Computed values

With PBEsol, we obtain for the (111) surface of L12 PdFe3 [Pm-3m] (film 8.6 angstroms in thickness) a WF of 4.77 eV.
With LDA, we obtain for PbFeRu2 [Fm-3m] a computed energy band gap of 0.00 eV.
Calculations on Sn2La3Ca [P-3m1] with PET-MAD-S 1.6 (machine-learned potential) yield a volume of 31.5 Å^3/atom.
With MACE-MPA-0+D3(BJ) (machine-learned potential), we obtain for HgCd4ZnS6 [Pm] a shear sound speed (polycrystalline) of 1.708 km/s and a Debye temperature from elastic constants of 198.1 K.
Calculations on the (110) surface of pyrite-type ZnSe2 [Pa-3] (film 4.5 angstroms in thickness) with PBE yield an avg. NN distance rNN of 2.427 Å, a distance between the top and bottom atomic planes of the slab of 4.588 Å and a minimum atomic pair distance r_min of 2.399 Å.
With PET-OMat-S (machine-learned potential), we obtain for NiSeS [P21/c] a bulk modulus B of 87 GPa.
Calculations on rutile VO2 [P42/mnm] with CHGNet 0.3.0 (machine-learned potential) (remark: doubtful: it relaxed to a cell whose proportions differ from the given one's by over 8%) yield a volume of 10.3 Å^3/atom. In experiments on VO2 (P42/mnm), the volume is 9.77 Å³/atom (diffraction).
With RPBE, we obtain for the (0001) surface of β-Si3N4 (film 7.3 angstroms in thickness) an electron affinity of 3.74 eV. When Si3N4 (amorphous) is measured, the electron affinity is 2 eV.
Calculations on the (001) surface of cubic RbBH4 [F-43m] (film 13.9 angstroms in thickness) with HSE06 yield a computed smallest direct gap of 6.735 eV.
Calculations on the (110) surface of TaTiGe2Si2 [F222] (film 6.3 angstroms in thickness) with r2SCAN yield a WF of 4.72 eV.
With rigid-ion Morse (force field), we obtain for AlZnScO4 [R3m] a C44 of 78.00 GPa.
Calculations on the (100) surface of In2GaP3 [I-4m2] (10.1 Å film) with PBEsol yield an ionization potential of 5.14 eV.
With PBEsol, we obtain for TaVC2 [P4/mmm] a lattice parameter along the a axis of 3.053 Å, a unit cell dimension c of 4.301 Å, a mass density of 10.60 g/cm^3, an avg. NN distance rNN of 2.150 Å and a minimum atomic pair distance r_min of 2.150 Å.
With MACE-MPA-0 (machine-learned potential), we obtain for ordered Ta0.25Nb0.75O2 [Cmmm] an E_form of -2.65 eV per atom.
Calculations on the (001) surface of Al4GeO8 [C2/m] (15.1 Å film) with MACE-MPA-0+D3(BJ) (machine-learned potential) yield a γ_surf of 1.64 J/m2.
Calculations on the (100) surface of Si2CN4 [Aea2] (11.0 Å film) with PBEsol yield an avg. NN distance rNN of 1.483 Å, a distance between the top and bottom atomic planes of the slab of 9.513 Å and a minimum atomic pair distance r_min of 1.199 Å.
Calculations on a sheet of ordered InSe0.5S0.5 [R3m] (4-layer-thick film) with PBE+D3(BJ) yield a computed energy band gap of 0.74 eV.
With r2SCAN, we obtain for Si2CGe [P3m1] a DOS within ~0.2 eV of EF of 0.215 states/eV per atom and an average Fermi velocity of 5.330 10⁵ m/s.
With PBEsol, we obtain for the (11-20) surface of NiPt [R-3m] (8.0 Å film) an avg. NN distance rNN of 2.518 Å, a distance between the top and bottom atomic planes of the slab of 6.611 Å and a minimum atomic pair distance r_min of 2.457 Å.
Calculations on a sheet of InI [Cmcm] (1-layer) with rev-vdW-DF2 yield an ionization potential of 5.04 eV.
With PBEsol, we obtain for ordered CdSe0.25S0.25Te0.5 [Pm] a mass density of 5.603 g/cm^3, an avg. NN distance rNN of 2.628 Å, an average bond length from Se to its 4 closest atoms of 2.675 Å and an average bond length from S to its 4 closest atoms of 2.579 Å.
Calculations on a neutral H vacancy in a sheet of ZrV2O6H2 (33-atom cell) with HSE06 (remark: doubtful) yield an ionization potential of 7.59 eV.
With PBEsol, we obtain for the (001) surface of ordered W0.5Mo0.5 [P21/m] (film 20.5 angstroms in thickness) an avg. NN distance rNN of 2.649 Å, a distance between the top and bottom atomic planes of the slab of 18.87 Å and a minimum atomic pair distance r_min of 2.503 Å.
With r2SCAN+rVV10, we obtain for a neutral zirconium-site vacancy in SnZrSe4 [C2/m] (36-atom host supercell, chemical potentials taken from the elemental phases) (remark: doubtful: it includes the strain energy of another functional's geometry) an energy of formation of 8.17 eV.
Calculations on the (100) surface of ordered Ge0.5Sn0.5O2 [Cmmm] (film 9.8 angstroms in thickness) with MACE-MPA-0 (machine-learned potential) yield a γ_surf of 1.03 J/m2.
With SevenNet-l3i5 (machine-learned potential), we obtain for substitutional bromine on the chlorine site (site 1 of 3) in Ag2Na3Cl5 [C2/m] (1 out of 15) a substitution energy of 0.44 eV.
With LDA, we obtain for a neutral aluminum-site vacancy (next to 1 As and 3 P) in Al2GaPAs2 [P3m1] (24-atom host supercell, chemical potentials taken from the elemental phases) (remark: doubtful: it includes the strain energy of another functional's geometry) an energy of formation of 4.60 eV.
Calculations on a neutral sodium-site vacancy (6-fold site) in Na2SO4-III (28-atom host supercell, chemical potentials taken from the elemental phases) with RPBE (remark: doubtful: it includes the strain energy of another functional's geometry) yield an energy of formation of 4.55 eV.
Calculations on a sheet of HfTaSe2Te2 [Pm] (1 layer) with PBE+D3(BJ) (remark: doubtful) yield a WF of 4.35 eV.
Calculations on SiO2 [I41/amd] with PET-OMat-S (machine-learned potential) yield a volume of 8.8 Å^3/atom. Experimentally, SiO2 (P3221) has a volume of 13.03 Å³/atom (diffraction).
Calculations on neutral hydrogen in an interstitial position in InAs [P3m1] (36-atom simulation cell, +2% equibiaxial strain parallel to (0001)) with PBEsol yield a maximum atomic displacement in the host lattice of 0.521 Å.
Calculations on C1b MnNiSb with PBEsol yield a DOS within ~0.4 eV of EF of 0.304 states/eV per atom, a spin polarization near EF of 65.73 % and a highest spin magnetic moment among all atomic sites of 3.617 μB. When it is measured, the ordered moment is 3.85 μB (for Mn, XMCD sum rules).